DFT results

Compound & Symmetry & Case & Functional & Remark & Cell volume per atom [Å³ per atom] & observed \\
\hline
rhombohedral HLi$_2$N & R3m, #160 & - & PET-MAD-S 1.6 (machine-learned potential) & - & 8 & - \\
MgPt & Pm-3m & - & DFT (r2SCAN) & - & 15 & - \\
tetragonal MnO & I$\bar{4}$m2, #119 & (001) in-plane biaxial strain of +0.75% & SevenNet-0 (machine-learned potential) & doubtful: it relaxed to a cell whose proportions differ from the given one's by over 8% & 14 & unstrained MnO (Fm-3m): volume = 10.97 Å³/atom (diffraction) \\
orthorhombic C$_2$Ge$_3$ & Imm2, #44 & external pressure of 4 GPa & DFT (LDA) & - & 13 & - \\
tetragonal Cu$_2$Se$_4$SnZn & I$\bar{4}$2m, #121 & uniaxial [001] strain of -3% & DFT-PBEsol & - & 23 & unstrained Cu2Se4SnZn (I-42m): volume = 22.93 Å³/atom (diffraction) \\
rhombohedral Al$_3$CoCu$_3$ & R3m, #160 & (0001) in-plane biaxial strain of -1.2% & MACE-MPA-0 (machine-learned potential) & - & 13 & - \\
α-HgS & - & - & DFT-PBEsol & - & 23 & volume = 23.55 Å³/atom (diffraction) \\
tetragonal Ge$_2$Ta & I4/mmm, #139 & uniaxial [100] strain of +3% & DFT (LDA) & - & 16 & unstrained Ge2Ta (P6222): volume = 15.79 Å³/atom (diffraction) \\
cubic In & Pm$\bar{3}$m, #221 & - & DFT-PBE & doubtful & 29 & In (I4/mmm): volume = 25.49 Å³/atom (diffraction) \\
Ge2ZrSnO6 & R3m & - & DFT-PBEsol & - & 14 & - \\
WMo3S8 & P-6m2 & -2% biaxial strain in the (0001) plane & PBE+D3(BJ) & - & 17 & - \\
rhombohedral MgRh$_2$ScY$_4$ & R$\bar{3}$m, #166 & - & DFT-PBE & - & 23 & - \\
galena (PbS) & Fm-3m & +3% uniaxial strain along [110] & DFT-PBEsol & - & 26 & unstrained PbS (Fm-3m): volume = 26.15 Å³/atom (diffraction) \\
orthorhombic H$_2$ScTa & Pmmm, #47 & - & DFT-PBEsol & - & 11 & - \\
tetragonal MnO$_6$Pb$_2$Ru & I4/m, #87 & - & PBE+U & - & 13 & - \\
low-temperature Al$_{11}$Mn$_4$ & - & (100) in-plane biaxial strain of +1.2% & DFT-PBE & - & 14 & unstrained Al11Mn4 (P-1): volume = 14.45 Å³/atom (diffraction) \\
SiO2 & P6222 & - & DFT-PBE & - & 14 & volume = 13.23 Å³/atom (diffraction) \\
orthorhombic Ag$_3$Cu$_3$Sn$_2$ & Pmm2, #25 & (001) in-plane biaxial strain of +1% & DFT-PBEsol & - & 16 & - \\
B2 CoHf & - & - & rev-vdW-DF2 & - & 15 & volume = 15.84 Å³/atom (diffraction) \\
trigonal Al$_2$As$_7$Ga$_6$P & P3m1, #156 & - & GFN1-xTB (tight binding) & - & 23 & - \\
BaCaTi2O6 & Imm2 & - & CHGNet 0.3.0 (machine-learned potential) & - & 13 & - \\
GaN5O14 & I-4 & at 3 GPa & rev-vdW-DF2 & - & 11 & GaN5O14 (C2) at ambient pressure: volume = 12.78 Å³/atom (173 K, diffraction) \\
hexagonal-diamond Ge & - & uniaxial [11$\bar{2}$0] strain of -1% & DFT (LDA) & - & 22 & unstrained Ge (Fd-3m): volume = 22.63 Å³/atom (diffraction) \\
orthorhombic CoMnNi$_2$ & Pmmm, #47 & - & DFT-PBEsol & not the ground state & 11 & - \\